First-principles data

| Formula | Space group | Case | experiment | Method | Remark | Result |
|---|---|---|---|---|---|---|
| Br3 Cl3 Cs2 Ge2 | Cm | at 1 gigapascals | - | DFT-PBEsol | - | directionally averaged hole effective mass (harmonic mean) 0.048 mₑ |
| Na3Au | Fm-3m | - | - | WC | - | V/N 23.9 A^3/atom |
| ordered Ga₀.₆Al₀.₄N | I4̄m2 | +2% [100] uniaxial strain | - | PET-MAD-S 1.6 (machine-learned potential) | - | V/N 11.1 A^3/atom |
| Al2 C1 N1 Ti4 | P3̄m1 | - | - | vdW-DF-C09 | doubtful: it includes the strain energy of another functional's geometry | heat of formation -1.13 eV per atom |
| ordered WS₁.₇₅Se₀.₂₅ | P3m1 | -3% [112̄0] uniaxial strain | - | MACE-MPA-0+D3(BJ) (machine-learned potential) | - | strain energy Es 13.14 meV atom⁻¹; uniaxial tensile stress (negative in compression) -7.893 GPa |
| Ge2 Si2 Ta1 W1 | C2/m | under biaxial strain of +1% in the (010) plane | - | DFT-PBEsol | doubtful: the k-mesh, or the interpolation on it, may be too coarse | density of states within about 0.2 eV of the Fermi energy 0.271 states/eV per atom |
| YAlO3 | Imma | - | - | HSE06@PBE | - | theoretical smallest direct gap 6.296 eV |
| Cr1 F4 In1 | P4̄3m | - | - | DFT (LDA) | - | density of states within about 0.2 eV of the Fermi energy 0.950 states/eV per atom; spin polarization P close to the Fermi level 100 %; maximum spin magnetic moment on a single atom 2.972 μB |
| N5 Sc4 Y1 | I4/m | under biaxial strain of -1% in the (110) plane | - | DFT-HSE06 | - | theoretical band-gap energy 0.88 eV |
| La1 Na1 O6 Ti2 | I4̄2m | at 4 gigapascals | - | optB88-vdW | - | theoretical smallest direct gap 2.157 eV |
| S1 Se2 Zn3 | P3m1 | - | - | DFT-PBE | - | heat of formation -0.73 eV per atom |
| PdAuGe2 | Pmn21 | - | - | DFT-PBE | - | density of states within about 0.2 eV of the Fermi energy 0.406 states/eV per atom |
| Bi2 Mn1 Te4 | - | two-dimensional (2D) nanosheet | - | DFT-PBE | - | VBM depth below vacuum 4.81 eV |
| Se1 Zn1 | P4/nmm | under biaxial strain of +3% in the (001) plane | unstrained Se1 Zn1 (cubic, F-43m): band gap 2.8 eV | HSE06+D3(BJ) | - | theoretical band-gap energy 2.13 eV |
| Co1 Mn1 O8 W2 | P2 | -1.5% [001] uniaxial strain | - | DFT-PBEsol | - | maximum spin magnetic moment on a single atom 4.100 μB; strain energy Es 1.709 meV atom⁻¹; uniaxial tensile stress (negative in compression) -3.170 GPa |
| MnPb | P213 | - | - | DFT (LDA) | - | net magnetic moment μ 1.69 μB/atom |
| Cd1 O3 Sn1 | R32 | at 5 gigapascals | - | DFT-PBE | - | directionally averaged hole effective mass (harmonic mean) 1.704 mₑ |
| C2 Pt1 Rb2 | P3̄m1 | - | - | HSE06@PBE | - | theoretical band-gap energy 1.89 eV |
| Nb2 O10 P1 Ta1 | P4mm | - | - | DFT-PBEsol | - | directionally averaged hole effective mass (harmonic mean) 1.524 mₑ |
| Ge2 Hf1 Li2 Sr1 | P6̄2m | -2.4% [112̄0] uniaxial strain | - | DFT-PBE | - | V/N 20.2 A^3/atom |
| orthorhombic GeSe | - | - | volume 22.57 Å³/atom (diffraction) | DFT (LDA) | - | V/N 21.6 A^3/atom |
| N4 Nb1 Ti3 | Pm3̄m | - | - | WC | - | Poisson's ratio (Voigt–Reuss–Hill average) 0.227; longitudinal wave speed cL in a polycrystal 9.597 km/s; transverse sound velocity vt of the polycrystalline aggregate 5.701 km/s; Debye temperature (elastic) 879.4 K |
| C4 Hf1 Ta2 W1 | R3m | under biaxial strain of -3% in the (0001) plane | - | DFT-PBEsol | - | density of states within about 0.4 eV of the Fermi energy 0.296 states/eV per atom; strain energy Es 42.50 meV atom⁻¹; avg. in-plane stress (+ = tension) -20.97 GPa |
| C4 Hf3 P1 Sc2 | R3m | - | - | MACE-MPA-0 (machine-learned potential) | - | GH 116.8 GPa; Hill-averaged Young's modulus 288.7 GPa; elastic constant C11 341.8 GPa; elastic constant C12 103.7 GPa; elastic constant C13 111.7 GPa; elastic constant C33 302.7 GPa |
| cubic BAs | - | - | band gap 1.81 eV (cubic) | PBE0@PBE | - | theoretical band-gap energy 2.45 eV |
| Cl2 Sc1 | Fm3̄m | - | - | rev-vdW-DF2 | - | V/N 21.1 A^3/atom |
| Al1 Ga2 Lu1 O6 | R3 | - | - | DFT-r2SCAN | - | theoretical smallest direct gap 4.069 eV |
| Ag1 As2 Cu1 Li4 | R3m | - | - | DFT (LDA) | doubtful: it includes the strain energy of another functional's geometry | heat of formation -0.50 eV per atom |
| Al1 N1 Sc3 | Pm3̄m | cell parameters taken from Sc₃InN | - | DFT-PBE | - | Poisson's ratio (Voigt–Reuss–Hill average) 0.174; longitudinal wave speed cL in a polycrystal 7.799 km/s; transverse sound velocity vt of the polycrystalline aggregate 4.899 km/s; Debye temperature (elastic) 613.7 K |
| Mg2 O3 Zn1 | C2/m | - | - | rigid-ion Morse (force field) | - | V/N 9.4 A^3/atom |
| Bi8 Ho3 Ni4 | Pbam | - | - | DFT-PBE | - | a 10.88 Å; lattice parameter b 16.60 Å; c lattice constant 4.026 Å |
| In2 Ni1 O4 | I4/mmm | cell parameters taken from NiY₂O₄ | - | DFT-r2SCAN | - | avg. NN distance rNN 2.000 Å; average distance from the In site to its first coordination shell 2.085 Å |